When ordered Cd0.375Hg0.25Zn0.375S (space group P3m1) is calculated with optB88-vdW (remark: doubtful: it includes the strain energy of another functional's geometry), the enthalpy of formation is -0.7 eV per atom. When FeSi-type RuSi (space group P213) (-3% biaxial strain in the (111) plane, other dimensions held) is calculated with HSE06 (remark: doubtful), the calculated smallest valence-to-conduction band gap at the same k-point is 0.634 eV. Experimentally, unstrained RuSi (P213) has a band gap of 0.31 eV (activated resistivity).